DFT results

monoclinic Mg₂CdSe₃ in Cc by r2SCANh → calculated least direct gap 3.02 eV, calculated band gap with spin-orbit coupling 2.90 eV, density 4.08 g/cm³, energy above competing phases 4 meV/atom
monoclinic CuCd₂GaSe₂S₂ in Cm by DFT-HSE06 → calculated least direct gap 0.77 eV
rhombohedral In₂(CN₂)₃ in R3̄c by DFT-HSE06 → calculated least direct gap 3.37 eV, calculated band gap with spin-orbit coupling 3.37 eV
trigonal K₂SnAs₂S₆ in P3̄ by DFT-HSE06 → calculated least direct gap 2.24 eV, calculated band gap with spin-orbit coupling 1.94 eV; vs measured: band gap = 1.89 eV (powder, diffuse reflectance)
cubic antiperovskite Mg₃AsN by HSEsol → calculated least direct gap 2.28 eV, calculated band gap with spin-orbit coupling 2.21 eV, density 3.68 g/cm³, energy above competing phases -67 meV/atom
CaBi2Se4 in R-3m by DFT-HSE06 → calculated least direct gap 1.50 eV
monoclinic AgBi₃O₆ in P2/m by HSEsol → calculated least direct gap 1.70 eV, calculated band gap with spin-orbit coupling 1.50 eV, density 9.30 g/cm³, energy above competing phases 75 meV/atom
trigonal CdGeTeO₆ in P312 by DFT-HSE06 → calculated least direct gap 4.25 eV
monoclinic CaSnI₄ in C2/m by DFT-HSE06 → calculated least direct gap 3.12 eV, density 4.01 g/cm³, energy above competing phases 0 meV/atom
xanthiosite (nickel(II) arsenate) in P2₁/c by r2SCAN+U → calculated least direct gap 3.23 eV, calculated band gap with spin-orbit coupling 3.22 eV
Cu2GaAlSe2S2 in C2 by DFT-HSE06 → calculated least direct gap 2.19 eV, density 4.54 g/cm³, energy above competing phases 29 meV/atom
orthorhombic Li₂TaN₂F in Pmmn by DFT-HSE06 → calculated least direct gap 2.77 eV
monoclinic Zr₂SeS₅ in Pm by r2SCAN+rVV10 → calculated least direct gap 1.40 eV
CaLaMgTaO6 in Pc by DFT-HSE06 → calculated least direct gap 5.97 eV, density 6.47 g/cm³, energy above competing phases -16 meV/atom
tetragonal ZnIn₂SnP₄ in I4̄ by DFT-r2SCAN → calculated least direct gap 1.07 eV
orthorhombic HgZn₃Te₄ in Pmn2₁ by DFT-HSE06 → calculated least direct gap 1.57 eV
cubic Ge₃P₄ in P4̄3m by DFT-HSE06 → calculated least direct gap 0.82 eV, density 3.99 g/cm³, energy above competing phases 54 meV/atom
tetragonal La₂CoO₄ in P4₂/ncm by DFT-HSE06 → calculated least direct gap 2.93 eV, calculated band gap with spin-orbit coupling 2.89 eV
ZnInAsTe in Pmm2 by DFT-HSE06 → calculated least direct gap 1.11 eV, density 5.52 g/cm³, energy above competing phases 44 meV/atom
monoclinic YSb₃Se₆ in P2₁/m by DFT-HSE06 → calculated least direct gap 1.07 eV
monoclinic Ga₂Al₄O₉ in C2/m by r2SCANh → calculated least direct gap 5.52 eV, density 4.51 g/cm³, energy above competing phases 12 meV/atom
orthorhombic NaAl₅Ti₂O₁₂ in Pba2 by DFT-HSE06 → calculated least direct gap 4.21 eV, density 3.64 g/cm³, energy above competing phases 33 meV/atom; vs measured: NaAl5Ti2O12 (Pbam): density = 3.6 g/cm³ (single crystal, X-ray density, Weissenberg X-ray diffraction)
rhombohedral lithium metavanadate in R3c by DFT-HSE06 → calculated least direct gap 4.08 eV; vs measured: LiVO3 (C2/c): band gap = 3.1 eV (powder, 295 K, diffuse reflectance)
CoSb2-type rhodium diphosphide by DFT-HSE06 → calculated least direct gap 1.16 eV